{"compound": "monoclinic Na2Al2As3", "space_group": "P21/c", "system": "biaxially strained by +2.4% in the (010) plane, cell otherwise fixed", "method": "HSE06", "calculated bandgap energy [eV]": 1.86}
{"compound": "tetragonal BaPt2P", "space_group": "I41/amd", "system": "(110) in-plane biaxial strain of +4.5%", "method": "r²SCAN+SOC", "calculated bandgap energy [eV]": 0.00}
{"compound": "monoclinic C13H11Br2N2Sb", "space_group": "Cm", "method": "HSE06", "calculated bandgap energy [eV]": 3.00}
{"compound": "gamma-glycine (C2H5NO2)", "system": "under 1 GPa", "method": "HSE06+D3", "calculated bandgap energy [eV]": 6.91, "lab value": "C2H5NO2 (P31) at ambient pressure: optical gap 4.86 eV (UV-vis transmission)"}
{"compound": "monoclinic InAsS", "space_group": "C2/m", "method": "M08-SO", "calculated bandgap energy [eV]": 3.36}
{"compound": "trigonal SrPb2Te3", "space_group": "P-3m1", "system": "with the lattice vectors of SrCa2Te3", "method": "HSE06", "calculated bandgap energy [eV]": 1.66}
{"compound": "orthorhombic Ga4PAsSb2", "space_group": "Amm2", "system": "under 1.5 GPa", "method": "r²SCAN+rVV10", "calculated bandgap energy [eV]": 0.38}
{"compound": "trigonal Pd2AuTe6", "space_group": "P-31m", "system": "(0001) in-plane biaxial strain of -1.2%", "method": "r²SCAN-L", "calculated bandgap energy [eV]": 0.00}
{"compound": "monoclinic Ta6CuC3S6", "space_group": "C2/m", "method": "HSE06", "calculated bandgap energy [eV]": 0.00}
{"compound": "rhombohedral MoH3F3", "space_group": "R3m", "method": "HSE06+D3", "calculated bandgap energy [eV]": 4.15}
{"compound": "monoclinic HfZr2TiTe8", "space_group": "P2/m", "system": "under 8 GPa", "method": "rVV10", "calculated bandgap energy [eV]": 0.00}
{"compound": "monoclinic Ba2SbTaO6", "space_group": "C2/m", "method": "HSE06", "calculated bandgap energy [eV]": 2.65}
{"compound": "rock-salt ZrN", "space_group": "Fm-3m", "system": "+2.25% shear strain between [001] and [110]", "method": "optB86b-vdW", "calculated bandgap energy [eV]": 0.00, "lab value": "unstrained ZrN (NaCl type, Fm-3m): band gap 0 eV (a metal, no gap)"}
{"compound": "monoclinic C16H10HgN4S4", "space_group": "C2", "system": "under 2 GPa", "method": "rev-vdW-DF2", "calculated bandgap energy [eV]": 2.26}
{"compound": "monoclinic HfAu4Cd", "space_group": "C2/m", "system": "with the lattice vectors of HfAu4Zn", "method": "HSE06", "calculated bandgap energy [eV]": 0.00}
{"compound": "orthorhombic Ti3Pt3Ge2Si", "space_group": "Imm2", "method": "PBEsol", "calculated bandgap energy [eV]": 0.90}
{"compound": "triclinic ZnSnGePAs", "space_group": "P1", "method": "HSE06", "calculated bandgap energy [eV]": 0.39}
{"compound": "rhombohedral HfTi3CrC5", "space_group": "R3m", "method": "HSE12s", "calculated bandgap energy [eV]": 0.00}
{"compound": "orthorhombic Ni2CuIn5", "space_group": "Imm2", "method": "N12", "calculated bandgap energy [eV]": 0.00}
{"compound": "orthorhombic WN (tungsten mononitride)", "space_group": "Pnma", "method": "MS0", "calculated bandgap energy [eV]": 0.00}
{"compound": "orthorhombic Hf2TaNiSi4", "space_group": "Pmm2", "method": "HSE06", "calculated bandgap energy [eV]": 0.00}
{"compound": "monoclinic Ti2Nb4Mo8AlAg", "space_group": "C2/m", "method": "HSE06", "calculated bandgap energy [eV]": 0.00}
{"compound": "Sn2SSe", "space_group": "P-4m2", "method": "GAM", "remark": "doubtful: it relaxed to a cell whose proportions differ from the given one's by over 8%", "calculated bandgap energy [eV]": 0.00}
{"compound": "tetragonal YOBr (yttrium oxybromide)", "space_group": "P4/nmm", "method": "HSE06+D3", "calculated bandgap energy [eV]": 5.82}